Simulation summary

According to r2SCAN, A15 V3Pt [Pm-3n] (at 6 GPa) has an a-axis length of 4.750 angstrom, a ρ of 10.78 g/cm³, an average distance from each atom to its closest neighbor of 2.445 angstrom, a distance from platinum to the closest atom in its first coordination shell of 2.655 angstrom, a longest Pt bond length in the first coordination shell of 2.655 angstrom and a dilatation ΔV/V of -2.388 %. Experiment gives V3Pt (cubic, Pm-3n) at ambient pressure a = 4.808 Å.
According to r2SCAN, Mg₂AlSi₂ [#71] has an a-axis length of 3.957 angstrom, a lattice parameter b of 5.546 angstrom, a lattice parameter c of 8.178 angstrom, a ρ of 2.438 g/cm³, an average distance from each atom to its closest neighbor of 2.575 angstrom and a distance from aluminum to the closest atom in its first coordination shell of 2.551 angstrom.
At the PBEsol level, CoPd4In3 [P2/m] (+1.6% biaxial strain in the (001) plane) shows an a-axis length of 5.666 angstrom, a lattice parameter b of 4.011 angstrom, a lattice parameter c of 5.670 angstrom, a ρ of 10.71 g/cm³, an average distance from each atom to its closest neighbor of 2.715 angstrom and a distance from cobalt to the closest atom in its first coordination shell of 2.682 angstrom.
At the HSE06 level, CuNb2O6 [P42/mnm] shows an a-axis length of 4.775 angstrom, a lattice parameter c of 8.961 angstrom, a ρ of 5.612 g/cm³ and an average distance from each atom to its closest neighbor of 1.972 angstrom. Experiment gives CuNb2O6 (phase not stated) a density of 5.6 g/cm³.
According to r2SCAN, YHf₂Al₄ [#139] (under biaxial strain of -1.6% in the (001) plane) has an a-axis length of 6.878 angstrom, a lattice parameter c of 5.823 angstrom, a ρ of 6.677 g/cm³, an average distance from each atom to its closest neighbor of 2.767 angstrom, a distance from yttrium to the closest atom in its first coordination shell of 2.988 angstrom and a longest Y bond length in the first coordination shell of 2.988 angstrom.
At the HSE06 level, Cu₂GeSe₃ [#36] (under biaxial strain of -1.5% in the (010) plane) shows an a-axis length of 11.63 angstrom, a lattice parameter b of 6.926 angstrom, a lattice parameter c of 6.407 angstrom, a ρ of 5.620 g/cm³, an average distance from each atom to its closest neighbor of 2.370 angstrom and a distance from copper to the closest atom in its first coordination shell of 2.402 angstrom. In experiments on unstrained Cu2GeSe3 (tetragonal), the density is 5.57 g/cm³ (directly measured).
At the r2SCAN level, Y₄Pt₃Ga [#25] (under biaxial strain of +2% in the (001) plane) shows an a-axis length of 3.893 angstrom, a lattice parameter b of 4.503 angstrom, a lattice parameter c of 10.46 angstrom, a ρ of 9.149 g/cm³, an average distance from each atom to its closest neighbor of 2.856 angstrom and a distance from gallium to the closest atom in its first coordination shell of 2.759 angstrom.
According to PBEsol, GdPdSn₂ [#129] has an a-axis length of 4.411 angstrom, a lattice parameter c of 9.275 angstrom, a ρ of 9.221 g/cm³ and an average distance from each atom to its closest neighbor of 2.922 angstrom.
According to r2SCAN, Ca₂PtRhSi₂ [#11] (under biaxial strain of -1.5% in the (001) plane) has an a-axis length of 7.142 angstrom, a lattice parameter b of 3.987 angstrom, a lattice parameter c of 8.191 angstrom, a ρ of 6.185 g/cm³, an average distance from each atom to its closest neighbor of 2.630 angstrom and a distance from platinum to the closest atom in its first coordination shell of 2.466 angstrom.
According to HSE06+D3, C8H20Cu2I2N4S4 [P-1] (+0.75% biaxial strain in the (010) plane) has an a-axis length of 7.484 angstrom, a lattice parameter b of 8.017 angstrom, a lattice parameter c of 9.446 angstrom, a ρ of 2.259 g/cm³, an average distance from each atom to its closest neighbor of 1.286 angstrom and a distance from nitrogen to the closest atom in its first coordination shell of 1.007 angstrom. Measurements on C8H20Cu2I2N4S4 (P-1) find a = 7.429, b = 8.076, c = 9.614 Å (single crystal, 296 K, single-crystal X-ray diffraction, on the paper's own axes).
At the r2SCAN level, Cd₅OTe₄ [#119] (under 2 GPa pressure) shows an a-axis length of 4.450 angstrom, a lattice parameter c of 29.30 angstrom, a ρ of 6.229 g/cm³, an average distance from each atom to its closest neighbor of 2.638 angstrom, a distance from tellurium to the closest atom in its first coordination shell of 2.782 angstrom and a longest Te bond length in the first coordination shell of 2.815 angstrom.
According to r2SCAN, Ni3C [R-3c] has an a-axis length of 4.557 angstrom, a lattice parameter c of 12.84 angstrom, a ρ of 8.115 g/cm³ and an average distance from each atom to its closest neighbor of 1.871 angstrom. When Ni3C (R-3c) is measured, a = 4.553, c = 12.92 Å (rhombohedral, hexagonal axes). When Ni3C (trigonal, R-3c) is measured, the density is 7.957 g/cm³.